Simulation summary

DFT-PBEsol run on Co4Cu3Ni (Immm) finished: ΔHf = 0.11 eV atom⁻¹
mBEEF run on Fe2Pt5Zn (I4/mmm), non-spin-polarized finished: density of states within about 0.4 eV of the Fermi energy = 1.032 states/eV per atom, energy difference E − E(FM start) = 1201 meV per Fe atom
DFT-HSE06 run on Mg2Hg6S5Se3 (P3m1) finished: computed energy band gap = 0.41 eV
PET-OMat-S (machine-learned potential) run on CrMn8 (I4/mmm) finished: Voigt–Reuss–Hill shear modulus = 62.19 GPa, isotropic Young's modulus in the Voigt–Reuss–Hill (VRH) scheme = 160.1 GPa, stiffness matrix element C11 = 252.8 GPa, stiffness matrix element C12 = 2.80 GPa, stiffness matrix element C13 = 116.3 GPa, stiffness matrix element C33 = 151.4 GPa
PET-MAD-S 1.6 (machine-learned potential) run on TaIr2 (P6422) finished: softest optical mode frequency at q = 0 (negative if unstable) = -84.86 cm⁻¹
DFT-HSE06 run on Ti4Mn (I4/m) finished: ΔHf = 0.17 eV atom⁻¹
DFT-r2SCAN run on V3Mo2Cr4 (P-3m1), +3% shear strain between [1-100] and [11-20] finished: density of states within about 0.2 eV of the Fermi energy = 0.543 states/eV per atom, E_strain = 3.143 meV per atom, shear stress = 2.687 GPa
SevenNet-0 (machine-learned potential) run on VNbFe4 (F-43m) finished: volume = 12.2 Å³/atom
rev-vdW-DF2 run on RbVOCl4 (C2) finished: volume = 24.2 Å³/atom
DFT-HSE06 run on ZrNbC2 (P-3m1) finished: density of states within about 0.4 eV of the Fermi energy = 0.211 states/eV per atom, Voigt–Reuss–Hill shear modulus = 214.8 GPa, isotropic Young's modulus in the Voigt–Reuss–Hill (VRH) scheme = 513.9 GPa, stiffness matrix element C11 = 560.9 GPa, stiffness matrix element C12 = 128.8 GPa, stiffness matrix element C13 = 154.9 GPa [observed: Zr0.5Nb0.5C (alloy, Fm-3m): Young's modulus = 451 GPa (before irradiation)]
MEAM (force field) run on hexagonal close-packed Ti, shear strain of +2.25% between the [0001] and [11-20] directions finished: E_strain = 1.108 meV per atom, shear stress = 0.895 GPa
N12 run on Ni5CuSi4 (P4/mmm) finished: computed energy band gap = 0.00 eV
vdW-DF3-opt2 run on NaCl-type LaN, at 9 gigapascals finished: volume = 17.2 Å³/atom [observed: LaN (Fm-3m) at ambient pressure: volume = 18.50 Å³/atom (diffraction)]
BEEF-vdW run on Pt7AlGe2 (I4/mmm) finished: density of states within about 0.2 eV of the Fermi energy = 0.429 states/eV per atom
DFT-PBEsol run on Mg3HgAg2 (P4/mmm) finished: ΔHf = -0.27 eV atom⁻¹
PET-OMAD-S (machine-learned potential) run on Hf3Pd5 (P4/mmm) finished: ΔHf = -0.79 eV atom⁻¹